Simulation summary

Q: What does PET-OMAD-S (machine-learned potential) give for wurtzite AlN (P63mc)?
A: The lowest zone-centre optic mode frequency (negative when imaginary) is 224.5 cm^-1.

Q: What does PBE give for simple cubic Sn (initialized in Pm-3m symmetry) (remark: doubtful)?
A: The electronic DOS in a window of about ±0.4 eV centered on the Fermi energy is 0.602 states/eV per atom.

Task: estimate the PBEsol result for HfNbN2 (Cm) (+1% biaxial strain in the (001) plane).
Answer: electronic DOS in a window of about ±0.4 eV centered on the Fermi energy 0.345 states/eV per atom, E_strain 4.122 meV/atom and direction-averaged in-plane stress σip (positive for tension) 6.152 GPa

Task: estimate the PBE result for α-LiSiNO (uniaxial [010] strain of -3.6%, laterally clamped).
Answer: electron effective mass m* 0.49 m_0

Q: What does PBE give for MnZrO3 (R3c)?
A: The largest single-site spin moment (m_max) is 4.348 μ_B.

Q: What does PBE give for orthorhombic CuNi3 (#65)?
A: The a-axis lattice constant is 2.581 Å, the b lattice parameter is 4.168 Å, the c is 8.345 Å, the ρ_calc is 8.864 g/cm³ and the mean NN distance is 2.432 Å.

Q: What does SevenNet-0 (machine-learned potential) give for tetragonal NbZrBa2O6 (#123)?
A: The Voigt–Reuss–Hill shear modulus is 73.15 GPa, the E_Hill is 188.7 GPa, the C11 is 243.6 GPa, the C12 is 117.7 GPa, the C13 is 87.33 GPa and the C33 is 272.8 GPa.

Task: estimate the HSEsol result for MgZnO2 (Cm) (at 12 GPa).
Answer: computed minimum direct band gap 3.828 eV
Experiment gives MgZnO2 (alloy, P63mc) a band gap of 4.5 eV (film).

Q: What does TPSS give for GeSn2N4 (P21/m) (remark: doubtful)?
A: The hole effective mass (harmonic mean over directions) is 5.000 m_0.

Q: What does revPBE give for monoclinic Co3PdGe2Si2 (#6)?
A: The V/N is 13.6 Å³ per atom.

Q: What does RPBE give for rhombohedral Nb2LiKO6 (#160) (R3m atomic arrangement with 70% mixed pairs) (remark: doubtful: it includes the strain energy of another functional's geometry)?
A: The energy difference ΔE with respect to the R3 ordered configuration is 155.1 meV/atom.

Q: What does PBEsol give for orthorhombic AlGa2As3 (#44) (uniaxial strain ε = +1% along [010])?
A: The E_strain is 0.690 meV/atom and the applied uniaxial stress (σ > 0 for tension) is 1.028 GPa.